Computed values

Formula  Space group  Case  Method  Remark  Result  lab value
AuTi4AsN2  P-6m2  -  SevenNet-l3i5 (machine-learned potential)  without LO-TO splitting  highest zone-center phonon 494 cm-1  -
TiTaGe  P31m  neutral Ta vacancy, 27-atom cell  optB88-vdW  -  density of states within about 0.4 eV of the Fermi level 0.628 states/eV per atom  -
Hf3TaRh2  P4/mmm  (110) surface, 4.6 Å film  HSE06 hybrid DFT  -  work function 3.97 eV  -
BeCdHgTe3 (beryllium cadmium mercury telluride)  Cm  (010)-oriented surface, 10.9 Å film  r²SCAN-L  -  calculated smallest direct gap 1.543 eV  -
UPAs  P4/nmm  (100)-oriented surface, 3.8 Å film  MACE-MPA-0 (machine-learned potential)  -  surface energy 1.09 J/m2  -
Sb2SeTe2  C2/m  -  PET-OMAD-S+D3(BJ) (machine-learned potential)  -  volume 28.0 Å³/atom  Sb2SeTe2 (R-3m): volume 30.32 Å³/atom (302 K, diffraction)
Mn2PdPtTe8  C2/m  -  r2SCAN meta-GGA  -  density of states within about 0.4 eV of the Fermi level 0.430 states/eV per atom; spin polarisation near the Fermi level 8.92 %; largest spin moment on one atom 3.363 μB  -
T′-Ni3La4O8  -  -  GGA-PBEsol  -  density of states within about 0.4 eV of the Fermi level 0.334 states/eV per atom  -
Ag2ZnF5 (silver zinc fluoride)  Cmcm  -  MS-B86bl  -  density of states within about 0.4 eV of the Fermi level 0.452 states/eV per atom  -
rhombohedral AlBiO3  -  Se replacing Al (Se_Al), 1 in 8  GGA-PBEsol  -  calculated widest gap near the Fermi level 2.147 eV; calculated gap between filled and empty levels 0.000 eV  -
BaTiO3  P21/m  Sc substituting for Ba, 1 in 6  HSE06 hybrid DFT  -  substitution energy 0.16 eV  -
NbZrCN  P3m1  O replacing N (O_N), 25% O  GGA-PBEsol  -  density of states within about 0.4 eV of the Fermi level 0.307 states/eV per atom  -
B2Al8P2Sb7As  Pm  -  r2SCAN meta-GGA  -  volume 24.7 Å³/atom  -
Li2O (lithium oxide)  Fm-3m  (311)-oriented surface, 5.5 Å film  HSE06 hybrid DFT  -  mean distance to the nearest neighbour 1.765 Å; distance between the film's outermost nuclei 4.606 Å; shortest distance between two atoms 1.680 Å  -
NaPoSe2  I41/amd  -  GGA-PBEsol  -  lowest optical phonon at the zone centre (negative if imaginary) 47.45 cm⁻¹  -
KCd2Zn2As3  R-3m  (11-20) surface, 6.3 Å film  PET-MAD-S 1.6 (machine-learned potential)  -  surface energy 0.54 J/m2  -
Ca2CdI6 (calcium cadmium iodide)  P-31m  isolated sheet, 4 layers  r²SCAN+D3(BJ)  doubtful  electron effective mass 0.56 m_e  -
La2O  P4/mmm  neutral O vacancy, 24-atom cell  r2SCAN meta-GGA  -  density of states within about 0.4 eV of the Fermi level 0.980 states/eV per atom  -
intermetallic CaY3  -  (0001)-oriented film, about 11 Å thick ({0001} on the underlying hexagonal axes)  GGA-PBEsol  -  work function 3.18 eV  -
Sc6Ge2PS3  P-1  O replacing S (O_S) (site 1 of 2), 1 in 9  r²SCAN+rVV10  -  substitution energy -0.35 eV  -
ScZrSi (scandium zirconium silicide)  P4/nmm  neutral O interstitial (O_i), 24-atom cell  HSE06 hybrid DFT  -  density of states within about 0.4 eV of the Fermi level 0.463 states/eV per atom  -
intermetallic Ti4Ru  R-3m  (11-20)-oriented surface, 4.4 Å film  vdW-DF  -  density of states within about 0.2 eV of the Fermi level 1.642 states/eV per atom  -
TiFe2Si (titanium iron silicide)  Fm-3m  (110)-oriented surface, 8.0 Å film  GGA-PBEsol  -  surface energy 2.96 J/m2  -
Ti3Ta2NbRu6  I4mm  -  r²SCAN-L  -  density of states within about 0.4 eV of the Fermi level 1.113 states/eV per atom  -
Si11C  P-4m2  neutral Si vacancy (site 5 of 6), 48-atom cell  HSE06 hybrid DFT  -  density of states within about 0.4 eV of the Fermi level 0.082 states/eV per atom  -
intermetallic La3In2  Immm  (010)-oriented surface, 11.1 Å film  GGA-PBEsol  -  work function 4.04 eV  -
MnPt3O8 (manganese platinum oxide)  R-3m  isolated sheet, 2 layers  DFT-LDA  not the ground state  largest spin moment on one atom 2.529 μB  -
CoC6N6H8O2  C2/m  neutral N-site vacancy (V_N) (next to 1 C), 46-atom cell  r²SCAN+rVV10  -  mean outward shift of the defect site's first shell of neighbours -1.067 Å; largest shift of a host atom 1.214 Å  -
Fe2ScYCGe2  Cm  -  GGA-PBEsol  without LO-TO splitting  highest zone-center phonon 923 cm-1  -
AuLaAsH  P3m1  -  v2-sregTM  -  calculated band gap 0.32 eV  -
AgAuTe  C2/m  (001) surface, 22.2 Å film  DFT-LDA  doubtful  work function 5.14 eV  -
SnAg2S2Te  Cmc21  (100)-oriented surface, 18.4 Å film  HSE06 hybrid DFT  -  calculated band gap 1.63 eV  -